DFT results

Crystal; Symmetry; Case; Functional; Result; measured
ZnTe (zinc telluride); -; (110) surface plane, 13.1 Å film; GGA-PBEsol; ionization energy 5.19 eV; ionisation energy = 5.76 eV ((110) face)
MgTe (magnesium telluride); -; film with its surfaces parallel to the (11-20) planes, about 9 Å thick, with S for the outermost Te; PW91; ionization energy 5.98 eV; -
BiSb3S2Te4; Cm; -; PBE+D3(BJ); energy of formation -0.24 eV/atom; -
Hf3NbN4; Pm-3m; Se(N) (next to 4 Hf and 2 Nb), 12.5% Se; LAK; density of states within about 0.4 eV of the Fermi level 0.413 states/eV per atom; -